Within MACE-MPA-0 (machine-learned potential), La₂PdZnSb₂O₂ (P-4m2, #115) is found to have a shear modulus (Hill average) of 29.67 GPa, a Young's modulus (Hill average) of 79.13 GPa, an elastic constant C11 of 120.1 GPa, an elastic constant C12 of 63.71 GPa, an elastic constant C13 of 62.64 GPa and an elastic constant C33 of 98.78 GPa.
Fe₃Pt (Pm-3n, #223) (spins up-up-down) was studied in r²SCAN, where its magnetic moment equals 0.81 μB per atom. In experiments on Fe3Pt (Cu3Au (L1_2) type, ordered, Pm-3m), the saturation moment per atom is 2.2 μB (extrapolated to 0 K, magnetization).
Ba₄Ta₂O₉ (P6₃/m, #176) (at 8 GPa) was studied in optPBE-vdW, where its volume equals 16.6 Å³ per atom. Measurements on Ba4Ta2O9 (P63/m) at ambient pressure find a volume of 17.83 Å³/atom (diffraction).
Within r²SCAN, Mg2YSbO6 (R3) is found to have a computed smallest direct gap of 4.420 eV.
Zr3GeP (P-1) was studied in r2SCAN+rVV10, where its volume equals 20.0 Å³ per atom.
Within GGA-PBEsol, HfSiGe₂O₈ (C2/m, #12) (C2/m order with 33% unlike pairs) is found to have a volume of 9.9 Å³ per atom.
Within MACE-MPA-0 (machine-learned potential), InTe2 (P-3m1) (+1% biaxial strain in the (10-10) plane) (remark: doubtful: this method may have relaxed the cell to another structure than the given one) is found to have a volume of 31.1 Å³ per atom.
Within r²SCAN, IrRhZnAl (P-43m, #215) is found to have a volume of 13.3 Å³ per atom.
BeNa₂GeO₄ (I-4, #82) (on the lattice of BeAg2GeO4) was studied in HSE, where its computed band gap equals 5.51 eV.
LaAg₃AuSi₂ (Amm2, #38) was studied in r²SCAN (remark: doubtful: the k-mesh, or the interpolation on it, may be too coarse), where its density of states within about 0.2 eV of the Fermi level equals 0.307 states/eV per atom.
Within r²SCAN, In₄Al₃P₆As (R3m, #160) is found to have a volume of 23.8 Å³ per atom.
ordered AlAs₀.₂₅Sb₀.₇₅ (Amm2, #38) was studied in GGA-PBEsol, where its volume equals 27.7 Å³ per atom.
Within r2SCAN+D4, C12H16Cl2AuN4O2 (P-1) (at 8 GPa) (remark: doubtful: the average over energy may be far from the value at the Fermi level itself, and can even change the other way) is found to have a density of states within about 0.4 eV of the Fermi level of 0.071 states/eV per atom.
TiIrSi (P-62m) was studied in HSE, where its density of states within about 0.2 eV of the Fermi level equals 0.360 states/eV per atom.
SrHfTeO₆ (P312, #149) (on the lattice of SrPtTeO6) was studied in HSE, where its computed smallest direct gap equals 5.243 eV.
Within HSE, Ru2CuAl6 (C2/c) (remark: doubtful: it includes the strain energy of another functional's geometry) is found to have a formation energy of -0.33 eV per atom.
Ru₃Co₂Rh₃ (Pmm2, #25) was studied in r²SCAN, where its magnetic moment equals 0.56 μB per atom.
Within PET-OMat-S (machine-learned potential), Fe₂PtPd₃Rh₂ (Pmmm, #47) is found to have a shear modulus (Hill average) of 80.37 GPa, a Young's modulus (Hill average) of 204.0 GPa, a Poisson's ratio (Hill average) of 0.269, a longitudinal speed of sound in a polycrystal of 4.599 km/s, a transverse speed of sound in a polycrystal of 2.586 km/s and an elastic Debye temperature of 352.4 K.
Within r²SCAN, Ni₃In₂Bi (P6/mmm, #191) (+1.5% biaxial strain in the (0001) plane) is found to have a volume of 18.0 Å³ per atom.
Within GGA-PBEsol, Sc₄PTeSeS (P2/m, #10) is found to have a formation energy of -1.65 eV per atom.
Within DD-r2SCANH, KMnCl3 (Pm-3m) (at 1 GPa) is found to have a largest spin moment on one atom of 4.570 μB. Experimentally, KMnCl3 (α, Pnma) at ambient pressure has an ordered moment of 4.6 μB (for Mn).
CuSnBi₂ (I-42d, #122) was studied in PET-OMAD-S (machine-learned potential), where its lowest optical phonon at the zone centre (negative if imaginary) equals 23.50 cm⁻¹.
Within RPA@r2SCAN, Au2CdZn (P4/mmm) (started as Cmmm) is found to have a formation energy of -0.21 eV per atom.
SnBrI (Pnma, #62) (+1% biaxial strain in the (001) plane) was studied in DFT-LDA, where its electron effective mass equals 0.40 electron masses.
α-aluminium hydride (at 10 GPa) was studied in GGA-PBEsol, where its static dielectric constant equals 13.6.
Within r2SCAN+D3(BJ), CdZn₆Se₇ (R3m, #160) (-0.75% biaxial strain in the (0001) plane) is found to have a volume of 22.9 Å³ per atom.
LaY₂O₄ (Cmcm, #63) (-0.75% biaxial strain in the (001) plane) was studied in HISS, where its volume equals 14.5 Å³ per atom.
VMnCoPt (Pmmm) was studied in BLYP (remark: doubtful), where its density of states within about 0.2 eV of the Fermi level equals 1.037 states/eV per atom, its mean Fermi velocity equals 2.562 10⁵ m/s, its spin polarisation near the Fermi level equals -58.88 % and its largest spin moment on one atom equals 3.013 μB.
Within GGA-PBEsol, BeSc₂SiN₄ (I-42m, #121) is found to have a lowest optical phonon at the zone centre (negative if imaginary) of 229.3 cm⁻¹, a mean electronic relative permittivity of 6.289, a long-wavelength refractive index (mean over directions) of 2.508 and a birefringence (extraordinary less ordinary index) of 0.082.
Within PET-OMat-S (machine-learned potential), Ir₂InB (Cmcm, #63) (+1% uniaxial strain along [010], other dimensions held) is found to have an energy relative to the unstrained cell of 1.317 meV/atom and a uniaxial stress, positive in tension of 2.990 GPa.
Mn₂Te (Cmcm, #63) was studied in rVV10 (remark: not the ground state; doubtful), where its density equals 6.614 g/cm³, its mean distance to the nearest neighbour equals 2.603 Å, its lattice constant a equals 3.730 Å, its lattice constant b equals 17.17 Å, its lattice constant c equals 3.723 Å and its mean distance from the Mn site to its 10 nearest neighbours equals 2.621 Å.
InAl₃N₃As (P3m1, #156) was studied in HSE, where its density of states within about 0.2 eV of the Fermi level equals 0.078 states/eV per atom.